First-principles data

According to DFT (PBEsol), Ni2CuGa [P4/mmm] (remark: doubtful) has a mean Fermi velocity ⟨vF⟩ of 3.762 10⁵ m/s.

According to DFT (r2SCAN), Sc2Fe4SiGeC2 [Amm2] has a cell length a of 6.647 angstrom, a lattice parameter b of 3.595 angstrom, a length of lattice vector c of 10.25 angstrom, a mass density of 5.938 g/cc and a mean nearest-neighbour distance of 1.996 angstrom.

According to DFT (r2SCAN), CsCd4Bi3 [P4/mmm, No. 123] (+1.2% uniaxial deformation along [110]) has a mean atomic volume of 34.4 Å³/atom.

At the DFT (PBEsol) level, Al8P5Sb3 [Amm2] (remark: without LO-TO splitting) shows a highest-frequency Γ mode without LO–TO splitting of 424 1/cm.

At the MACE-MPA-0 (machine-learned potential) level, FeIr3 [Pm-3m] shows a mean atomic volume of 14.0 Å³/atom.

According to r2SCAN+D3(BJ), HfTi4Se10 [P-3m1] has an enthalpy of formation of -1.35 eV per atom.

According to WC, MgCuGaTe3 [Cm, No. 8] (remark: doubtful) has a mh* (harmonic average over directions) of 0.181 m0.

According to DFT (LDA), Ba2InGaO5 [Cm] (+1% biaxial strain in the (001) plane) has a calculated band gap of 1.73 eV.

According to MACE-MPA-0 (machine-learned potential), Ti3Co13 [P-6m2, No. 187] has a bulk modulus K of 174 GPa.

According to DFT (PBEsol), Ti3MoRu3Co [P4mm, No. 99] has a c13 of 197.4 GPa, a c33 of 332.0 GPa, a c44 of 97.28 GPa, a largest atomic spin magnetic moment of 1.272 μ_B, a Poisson's ratio (Voigt–Reuss–Hill average) of 0.325 and an isotropic aggregate VP of 6.269 km/s.

According to MACE-MPA-0 (machine-learned potential), EuPtAl2 [Cmcm] has a mean atomic volume of 20.5 Å³/atom.

At the HSE06+D3(BJ) level, W5Se2 [I4/mmm, No. 139] shows a bulk modulus K of 160 GPa.

At the hybrid DFT (HSE06) level, BaTi2SnO6 [P4/mmm, No. 123] shows a calculated minimum vertical band gap of 2.589 eV and a median optical transition energy of 6.529 eV.

According to DFT (r2SCAN), 4H-SnS2 (+2% uniaxial deformation along [11-20]) has an absorption edge at α = 10 μm⁻¹ of 3.022 eV, a R at 589 nm of 24.34 %, an optical constant n at 589 nm of 2.947, an extinction coefficient κ (λ = 589 nm) of 0.019, an optical constant n at 193 nm of 2.520 and an extinction coefficient κ (λ = 193 nm) of 2.276. As measured, unstrained SnS2 (P-3m1) has a refractive index of 2.85 (at 589 nm, middle principal value).

According to DFT (r2SCAN), Ca2NiAu3Ga4 [P-4m2] (+3.6% biaxial strain in the (100) plane, other dimensions held) (remark: doubtful) has a strain energy of 28.86 meV/atom.

According to DFT (PBEsol), ZnHg3STe3 [Pmm2, No. 25] has a R at 589 nm of 37.87 %, an optical constant n at 589 nm of 3.407, an extinction coefficient κ (λ = 589 nm) of 1.585, an optical constant n at 193 nm of 1.403 and an extinction coefficient κ (λ = 193 nm) of 2.224.

According to PBEsol+SOC, MoTlF6 [R-3, No. 148] has a magnetization M of 0.12 μB per atom.

At the DFT (r2SCAN) level, YLu2NbO7 [Cmcm, No. 63] (in the LaLu2NbO7 lattice) shows a mean nearest-neighbour distance of 2.090 angstrom and an average nearest-neighbor distance at the 8-coordinate Y site of 2.514 angstrom.

At the DFT (r2SCAN) level, Cu3ClI2 [Imm2, No. 44] shows a mh* (harmonic average over directions) of 0.610 m0, an isotropic shear modulus μ (Hill approximation) of 14.84 GPa, an E_VRH of 40.21 GPa, a Poisson's ratio (Voigt–Reuss–Hill average) of 0.355 and an isotropic aggregate VP of 3.486 km/s.

At the PBEsol+DMFT level, V3Ru2 [P4/mmm, No. 123] shows a calculated band gap of 0.00 eV.

According to r2SCAN+D3(BJ)-ATM, C9H9ClN2O2 [P-1] (+1.6% biaxial strain in the (001) plane) has a mean atomic volume of 9.9 Å³/atom. In experiments on unstrained C9H9ClN2O2 (P-1), the volume is 10.20 Å³/atom (298 K, diffraction).

At the DFT (r2SCAN) level, PbSi3C2Ge2 [Cm] (at 1.5 GPa) (remark: doubtful) shows a mean radius of the first coordination shell around the lead site of 2.676 angstrom.

At the hybrid DFT (HSE06) level, Ni5GaP [P4/mmm, No. 123] (under biaxial strain of -1.6% in the (100) plane) shows a mean atomic volume of 11.0 Å³/atom.

At the DFT (r2SCAN) level, MoFe2B4 [Immm, No. 71] (under biaxial strain of -1% in the (001) plane) shows a mean atomic volume of 8.2 Å³/atom. Measurements on unstrained MoFe2B4 (Immm) find a volume of 8.47 Å³/atom (diffraction).

At the DFT (LDA) level, CdSe [I-43m, No. 217] shows a mean atomic volume of 35.0 Å³/atom. Experiment gives CdSe (P63mc) a volume of 28.05 Å³/atom (diffraction).

At the DFT (r2SCAN) level, NaBaHgBi [F-43m, No. 216] (under biaxial strain of +0.5% in the (111) plane) shows a mean atomic volume of 33.9 Å³/atom.

According to SevenNet-0 (machine-learned potential), HfNbO4 [I-4m2] has an isotropic shear modulus μ (Hill approximation) of 26.83 GPa, an E_VRH of 76.10 GPa, a c11 of 268.1 GPa, a c12 of 179.6 GPa, a c13 of 115.9 GPa and a c33 of 150.4 GPa.

At the hybrid DFT (HSE06) level, MnP-type MoAs [Pnma] (+6.75% shear strain between [001] and [010]) shows a density of states N(E) averaged over approximately EF ± 0.2 eV of 0.384 states/eV per atom, a strain energy of 16.63 meV/atom and a τ of 4.689 GPa.

According to hybrid DFT (HSE06), RbTlSc2Se4 [P-6m2, No. 187] has a mean atomic volume of 26.9 Å³/atom.

At the PET-MAD-S 1.6+D3(BJ) (machine-learned potential) level, Cd6S5Te [R3, No. 146] (pressure: 4.5 GPa) shows a mean atomic volume of 24.6 Å³/atom.

According to MACE-MPA-0 (machine-learned potential), CdTiN2 [I-42d] has an enthalpy of formation of -0.70 eV per atom.

At the MACE-MPA-0 (machine-learned potential) level, Cd5HgS5Te [P3m1, No. 156] (remark: without LO-TO splitting) shows a highest-frequency Γ mode without LO–TO splitting of 269 1/cm.